DFT results

tetragonal VNi in P4/mmm by MEAM (force field) → volume 12.4 Å³/atom
orthorhombic FeRu₃ in Pmm2 by HSE03 → density of states within about 0.2 eV of the Fermi level 0.666 states/eV per atom, mean Fermi velocity 6.243 10⁵ m/s
MgCd4S3Te2 in R3m, -3% uniaxial strain along [0001] by DFT-HSE06 → calculated band gap 1.19 eV
cubic Cs₃SF in Pm3̄m, same cell size and shape as Rb₃SF by DFT-HSE06 → onset of strong absorption (10 per μm) 3.891 eV, reflectance at 589 nm 10.62 %, refractive index at 589 nm 1.966, extinction coefficient at 589 nm 0.000, refractive index at 193 nm 1.320, extinction coefficient at 193 nm 0.730
Ga3B5N6Sb2 in Pm, on the lattice of Al3B5N6Sb2 by r2SCAN+rVV10 → calculated band gap 0.00 eV
trigonal Ta₅NbC₃ in P31m, same cell size and shape as Hf₅NbC₃ by DFT-r2SCAN → mean distance to the nearest neighbour 2.258 Å, mean distance from the Ta site to its 3 nearest neighbours 2.263 Å
rhombohedral ordered Ga₀.₂₅Al₀.₇₅P₀.₇₅As₀.₂₅ in R3m by DFT-HSE06 → formation energy -0.65 eV/atom
delta-VPO₅ by DFT-r2SCAN → lowest optical phonon at the zone centre (negative if imaginary) -34.80 cm⁻¹, mean electronic relative permittivity 3.810, long-wavelength refractive index (mean over directions) 1.952, birefringence (extraordinary less ordinary index) 0.164
Sr2InBiO2Te3 in Cm by SevenNet-l3i5 (machine-learned potential) → shear modulus (Hill average) 13.50 GPa, Young's modulus (Hill average) 35.72 GPa, Poisson's ratio (Hill average) 0.323, longitudinal speed of sound in a polycrystal 2.972 km/s, transverse speed of sound in a polycrystal 1.520 km/s, elastic Debye temperature 165.3 K
monoclinic AgGaSe₂ in Cm by HSEsol → calculated band gap 0.00 eV; vs observed: AgGaSe2 (I-42d): band gap = 1.83 eV
triclinic C₁₇H₂₂B₁₀ in P1̄, 0.5 GPa by r2SCAN+D3(BJ) (remark: without LO-TO splitting) → highest zone-center phonon frequency 3225 cm-1
tetragonal Cs₂ScAlF₄Cl₄ in I4/mmm by DSH → calculated band gap 8.64 eV
trigonal AlSiO₃ in P3̄1m, under biaxial strain of +1.5% in the (0001) plane, other dimensions fixed by DFT-HSE06 → calculated band gap 6.71 eV
tetragonal TlAlPAs in I4₁md, same cell size and shape as InAlPAs by DFT-r2SCAN → reflectance at 589 nm 58.08 %, refractive index at 589 nm 3.360, extinction coefficient at 589 nm 3.613, refractive index at 193 nm 1.315, extinction coefficient at 193 nm 2.397
Rb2LiAuH6 in I4/mmm by DFT-PBEsol → density 4.141 g/cm³, mean distance to the nearest neighbour 1.934 Å, lattice constant a 5.617 Å, lattice constant c 9.685 Å, mean distance from the Li site to its 2 nearest neighbours 1.787 Å
Cd2GeSiN4 in I-4 by DFT-PBEsol → hole mass (harmonic mean over directions) 1.053 m_e